r2SCAN meta-GGA predicts that Ga4Bi3As (R3m) has a volume of 29.7 Å³/atom. rigid-ion Morse (force field) gives nickel tin oxide (Ni2SnO4) (Fd-3m, #227) (remark: not the ground state) a volume of 11.3 Å³/atom. LDA+U gives manganese selenide (MnSe) (I-4m2, #119) a volume of 24.5 Å³/atom. As measured, MnSe (P63mc) has a volume of 24.70 Å³/atom (diffraction). DFT-LDA gives intermetallic TiIr2Cu (I4/mmm, #139) a volume of 13.4 Å³/atom. HSE06 hybrid DFT gives intermetallic In3Pt2 (C2/m, #12) a volume of 20.1 Å³/atom. r2SCAN meta-GGA predicts that intermetallic Hf3AgGa2 (P4/mmm, #123) has a volume of 18.4 Å³/atom. DFT (PBEsol) predicts that Pb3SeSn2Te4 (I4mm, #107) (ε_[100] = +1.2%, uniaxial) has a volume of 31.6 Å³/atom. r2SCAN meta-GGA predicts that magnesium lanthanum titanium oxide (MgLa2TiO6) (C2/m, #12) (ε_[001] = +2.4%, uniaxial) has a volume of 12.3 Å³/atom. In the lab, unstrained MgLa2TiO6 (P21/c) shows a volume of 12.10 Å³/atom (diffraction). N12 gives Ge2Se5Sn4Te (P3m1, #156) (-1.5% equibiaxial strain in (11-20)) a volume of 25.9 Å³/atom. r2SCAN meta-GGA predicts that intermetallic Mo4Cu (I4/m, #87) has a volume of 15.0 Å³/atom. rVV10 predicts that hafnium titanium sulfide (Hf2TiS6) (P-3m1, #164) has a volume of 21.7 Å³/atom. HSE06 hybrid DFT predicts that lead cadmium tin sulfide (Pb2CdSn2S5) (R-3m, #166) has a volume of 24.5 Å³/atom.